rhombohedral Cd2Pb3S2Te3 in R3m, #160
functional: HLE17
calculated lowest direct band-gap energy E_dir: 0.803 eV

rhombohedral CaSc2SnO6 in R3, #146
functional: DD-r2SCANH
calculated lowest direct band-gap energy E_dir: 6.557 eV

trigonal FrLi3S2 in P-3m1, #164
functional: PBEsol0
calculated lowest direct band-gap energy E_dir: 4.291 eV

trigonal ZnSiN2 in P3m1, #156, P = 6 GPa
functional: HSE06
calculated lowest direct band-gap energy E_dir: 2.239 eV

rhombohedral HgGeF6 in R-3m, #166, cell parameters taken from HgHfF6
functional: HSE06
calculated lowest direct band-gap energy E_dir: 4.188 eV

tetragonal GeSiC2 in P-4m2, #115, +2.4% biaxial strain in (001), no Poisson relaxation
functional: HSE06
calculated lowest direct band-gap energy E_dir: 2.583 eV

cubic GeF4 in I-43m, #217, P = 2 GPa
functional: DD-RSH-CAM
calculated lowest direct band-gap energy E_dir: 13.44 eV

rhombohedral CdZn4S3Se2 in R3m, #160, cell parameters taken from MgZn4S3Se2
functional: r²SCAN
calculated lowest direct band-gap energy E_dir: 1.826 eV

tetragonal KCaAs in P4/nmm, #129
functional: evGW0@r2SCAN
calculated lowest direct band-gap energy E_dir: 2.726 eV

zinc-blende BeSe in F-43m, +1.2% biaxial strain in the (111) plane
functional: evGW0@r2SCAN
calculated lowest direct band-gap energy E_dir: 5.865 eV
measured: unstrained BeSe (zincblende, F-43m): smallest direct gap = 5.5 eV (direct gap at zone centre)

rhombohedral BaCdSe2O6 in R-3, #148
functional: r²SCAN
calculated lowest direct band-gap energy E_dir: 4.684 eV

rhombohedral Cs3SbTe3 in R3m, #160
functional: B3PW91
calculated lowest direct band-gap energy E_dir: 2.334 eV

rhombohedral HgSnF6 in R-3, #148, cell parameters taken from HgPbF6
functional: HSE06
calculated lowest direct band-gap energy E_dir: 4.427 eV

orthorhombic GaAl2N3 in C222, #21
functional: HSE06
calculated lowest direct band-gap energy E_dir: 4.612 eV
measured: GaAl2N3 (alloy, P63mc): band gap = 4.87 eV (film, optical transmittance and reflectance)

tetragonal BaFCl in P4/nmm, #129, cell parameters taken from EuFCl
functional: DD-PBE0
calculated lowest direct band-gap energy E_dir: 7.315 eV

monoclinic Sc2AlN3 in C2/m, #12, cell parameters taken from Sc2GaN3
functional: GGA-PBEsol
calculated lowest direct band-gap energy E_dir: 1.289 eV

orthorhombic ScInN2 in Cmmm, #65
functional: HSE06
calculated lowest direct band-gap energy E_dir: 2.578 eV

rhombohedral HgBe2S2Se in R3m, #160
functional: r2SCAN+D3(BJ)-ATM
calculated lowest direct band-gap energy E_dir: 0.651 eV

rhombohedral Mg2Cd3S3Se2 in R3m, #160, -1.5% biaxial strain parallel to (0001)
functional: HSE03
calculated lowest direct band-gap energy E_dir: 1.683 eV

Ba3Sb2O8 in R-3m
functional: PBEsol+D3
calculated lowest direct band-gap energy E_dir: 2.783 eV

hexagonal KBrCl2 in P63/mmc, #194
functional: r²SCAN
calculated lowest direct band-gap energy E_dir: 2.683 eV

Cd5SSe4 in I-4m2
functional: HSE03
calculated lowest direct band-gap energy E_dir: 1.405 eV

trigonal In2Al4P3Sb3 in P3m1, #156
functional: HISS+SOC
calculated lowest direct band-gap energy E_dir: 0.254 eV

monoclinic SrP3 in C2/m, #12
functional: HSE06
calculated lowest direct band-gap energy E_dir: 1.525 eV

orthorhombic Hf2ZrTiO8 in Imm2, #44
functional: HSE06
calculated lowest direct band-gap energy E_dir: 4.366 eV

monoclinic MgCd2SeTe2 in Cm, #8, P = 2 GPa
functional: evGW0@PBEsol
calculated lowest direct band-gap energy E_dir: 2.061 eV

SrOBr in C2/m, on the lattice of CaOBr
functional: rSCAN
calculated lowest direct band-gap energy E_dir: 3.707 eV

ScSF in P4/nmm, on the lattice of YSF
functional: GGA-PBEsol
calculated lowest direct band-gap energy E_dir: 0.866 eV

hexagonal Mg3N2 in P63/mmc, #194, +2% biaxial strain parallel to (0001)
functional: revPBE0
calculated lowest direct band-gap energy E_dir: 3.102 eV
measured: unstrained Mg3N2 (Ia-3): band gap = 2.8 eV

monoclinic CdHgSe2 in Cm, #8, -1.5% biaxial strain parallel to (001)
functional: B3PW91
calculated lowest direct band-gap energy E_dir: 0.894 eV

YSc2InN4 in I4/mmm, +2% uniaxial strain along [110]
functional: HSE06
calculated lowest direct band-gap energy E_dir: 1.707 eV

cubic SnS2 in Fd-3m, #227, [001], [110] shear strain component = +3.6%
functional: GGA-PBEsol
calculated lowest direct band-gap energy E_dir: 1.024 eV
measured: unstrained SnS2 (CdI2 type, P-3m1): smallest direct gap = 2.88 eV (single crystal, forbidden direct transitions, optical absorption)